{"formula": "AlGa3P2As2", "sg": "P3m1", "case": "pressurized to 4 GPa", "xc": "DFT-r2SCAN", "atomic volume [Å³ per atom]": 20.6}
{"formula": "PdAu2Zn", "sg": "I-4m2", "xc": "r2SCAN+rVV10", "atomic volume [Å³ per atom]": 15.7}
{"formula": "WSi2C3", "sg": "Imm2", "case": "+1.5% uniaxial strain parallel to [001]", "xc": "vdW-DF2", "atomic volume [Å³ per atom]": 12.2}
{"formula": "KInO2", "sg": "P63/mmc", "case": "-1% (11-20) biaxial strain", "xc": "DFT-HSE06", "atomic volume [Å³ per atom]": 14.3}
{"formula": "WAuSe4", "sg": "P2/m", "xc": "DFT-HSE06", "atomic volume [Å³ per atom]": 23.7}
{"formula": "lithium iodide (LiI)", "sg": "P-3m1", "case": "-1% uniaxial strain parallel to [1-100]", "xc": "r2SCAN+D3(BJ)", "atomic volume [Å³ per atom]": 31.8, "experiment": "unstrained LiI (Fm-3m): volume = 27.00 Å³/atom (diffraction)"}
{"formula": "Ta5Rh", "sg": "P4/mmm", "case": "+2% (001) biaxial strain", "xc": "optB86b-vdW", "atomic volume [Å³ per atom]": 17.5}
{"formula": "Cd2HgZn2S5", "sg": "R3m", "xc": "DFT-PBEsol", "atomic volume [Å³ per atom]": 22.5}
{"formula": "Ti3Pt4", "sg": "I4/mmm", "case": "+0.8% uniaxial strain parallel to [100]", "xc": "MEAM (force field)", "atomic volume [Å³ per atom]": 15.8}
{"formula": "RuAl2", "sg": "I4/mmm", "xc": "DFT-r2SCAN", "atomic volume [Å³ per atom]": 13.7}
{"formula": "Mg2SiS4", "sg": "Fd-3m", "xc": "DFT-PBEsol", "atomic volume [Å³ per atom]": 18.5}
{"formula": "CaScAg2Pb2", "sg": "P-3m1", "xc": "r2SCAN+rVV10", "atomic volume [Å³ per atom]": 23.9}
{"formula": "Li2Hg2PSb", "sg": "R3m", "case": "-0.5% uniaxial strain parallel to [1-100]", "xc": "DFT-r2SCAN", "atomic volume [Å³ per atom]": 21.9}
{"formula": "YBi3O4Se2", "sg": "Amm2", "case": "-0.5% biaxial strain in the (001) plane", "xc": "r2SCAN+rVV10", "atomic volume [Å³ per atom]": 17.9}
{"formula": "Sc2Ni2Zn", "sg": "Immm", "xc": "DFT-PBEsol", "atomic volume [Å³ per atom]": 15.3}
{"formula": "Sc4In3N7", "sg": "R3m", "xc": "r2SCAN+rVV10", "atomic volume [Å³ per atom]": 11.8}
{"formula": "CdHgTe2", "sg": "R3m", "xc": "vdW-DF2", "atomic volume [Å³ per atom]": 40.2}
{"formula": "Hg2Zn3S5", "sg": "R3m", "case": "-1% uniaxial strain parallel to [11-20]", "xc": "DFT-HSE06", "atomic volume [Å³ per atom]": 22.2}
{"formula": "Cd3Hg2SeTe4", "sg": "R3m", "case": "-2.4% (10-10) biaxial strain", "xc": "SevenNet-0 (machine-learned potential)", "atomic volume [Å³ per atom]": 34.6}
{"formula": "Cd2ZnS3", "sg": "Imm2", "xc": "Stillinger-Weber (force field)", "atomic volume [Å³ per atom]": 23.0}
{"formula": "Mg3HgS4", "sg": "P-43m", "xc": "DFT-PBEsol", "atomic volume [Å³ per atom]": 23.2}
{"formula": "LuAlSi2", "sg": "P-3m1", "xc": "SevenNet-l3i5 (machine-learned potential)", "atomic volume [Å³ per atom]": 19.2}
{"formula": "quaternary Heusler MnCoNiSn", "sg": "F-43m", "case": "-0.5% (001) biaxial strain", "xc": "DFT-r2SCAN", "atomic volume [Å³ per atom]": 13.7}
{"formula": "Au6Ag", "sg": "P4/mmm", "xc": "HISS+SOC", "atomic volume [Å³ per atom]": 18.7}